Calculated properties

Q: What does PET-OMAD-S (machine-learned potential) give for ordered Mg0.6Cd0.4O (Immm)?
A: The volume is 11 Å³/atom.

Task: estimate the r2SCAN meta-GGA result for MgZrN2 (R-3m).
Answer: volume 11 Å³/atom

Q: What does SevenNet-l3i5 (machine-learned potential) give for Cs3H2F (Immm)?
A: The volume is 33 Å³/atom.

Q: What does AM05 give for intermetallic MgAl (P4/mmm)?
A: The volume is 19 Å³/atom.

Task: estimate the DFT-LDA result for GeGaSbSe (P3m1) (remark: doubtful: it relaxed to a cell whose proportions differ from the given one's by over 8%).
Answer: volume 26 Å³/atom

Task: estimate the MACE-MPA-0 (machine-learned potential) result for Hg4Zn2S3Se3 (P3m1).
Answer: volume 26 Å³/atom

Q: What does r2SCAN meta-GGA give for MgCdSeS (P1)?
A: The volume is 25 Å³/atom.

Q: What does DFT (PBEsol) give for Cd3ZnS3Te (Pm) (-0.5% equibiaxial strain in (010))?
A: The volume is 25 Å³/atom.

Task: estimate the HSE06 hybrid DFT result for intermetallic AlLa (Pm-3m).
Answer: volume 28 Å³/atom

Q: What does PET-OMat-S (machine-learned potential) give for ordered Zn0.25Cd0.75S (P63mc)?
A: The volume is 25 Å³/atom.

Q: What does r2SCAN meta-GGA give for MgVO3 (Cmcm) (-1% uniaxial strain along [001])?
A: The volume is 14 Å³/atom.
Measurements on unstrained MgVO3 (Cmmm) find a volume of 13.88 Å³/atom (diffraction).

Task: estimate the optPBE-vdW result for intermetallic RuAl5 (Pmmm).
Answer: volume 15 Å³/atom

Q: What does HSE06 hybrid DFT give for BeCu2BrCl3 (Cm) (-1.6% equibiaxial strain in (010))?
A: The volume is 22 Å³/atom.

Task: estimate the r2SCAN meta-GGA result for intermetallic YCu2Sn (Fm-3m).
Answer: volume 18 Å³/atom

Task: estimate the DFT (PBEsol) result for TiVCo2As2 (titanium vanadium cobalt arsenide) (P-4m2).
Answer: volume 14 Å³/atom

Q: What does HSE06 hybrid DFT give for HfSn2O6 (hafnium tin oxide) (P-31m) (uniaxially strained by +1.2% along [0001])?
A: The volume is 12 Å³/atom.

Task: estimate the PET-OMAD-S (machine-learned potential) result for ordered Mg0.5Zn0.5O (P4/mmm).
Answer: volume 10 Å³/atom

Q: What does vdW-DF3-opt2 give for Ca2BiSbO6 (R3)?
A: The volume is 14 Å³/atom.

Q: What does HSE06 hybrid DFT give for intermetallic VPd7 (I4/mmm) (uniaxially strained by -1% along [110])?
A: The volume is 15 Å³/atom.

Q: What does HSE06+D3(BJ) give for MgNbVO2F8 (Cm) (+3.6% uniaxial strain along [100])?
A: The volume is 15 Å³/atom.

Task: estimate the DFT (PBEsol) result for intermetallic TaVGa (Imma) (-1% equibiaxial strain in (100)).
Answer: volume 15 Å³/atom

Task: estimate the DFT (PBEsol) result for ordered In0.25Ga0.75P (Pm) (pressurized to 3 GPa).
Answer: volume 21 Å³/atom

Task: estimate the rev-vdW-DF2 result for Ti3S (titanium sulfide) (R-3c).
Answer: volume 17 Å³/atom

Q: What does DFT (PBEsol) give for wolframite-type ScNbO4 (P2/c) (+1% biaxial strain in the (001) plane)?
A: The volume is 12 Å³/atom.